[BLYP] Fe3Co3Si2 (R3m), -1% biaxial strain in the (0001) plane: total magnetic moment per atom = 1.29 μ_B/atom; vs expt.: unstrained Fe1.5Co1.5Si (alloy, Fm-3m): saturation moment per atom = 1.405 μB (1.8 K, SQUID magnetometry)
[PW91] ZrRuSi2 (Pmc2_1): atomic volume = 16.1 Å³ per atom
[PBE] HfZr3O8 (I-42m), +1.5% uniaxial strain along [001], other dimensions held: strain energy Es = 1.691 meV per atom, applied uniaxial stress (σ > 0 for tension) = 3.536 GPa
[MACE-MPA-0 (machine-learned potential)] HfTi2NbN4 (Pmm2): enthalpy of formation = -1.58 eV per atom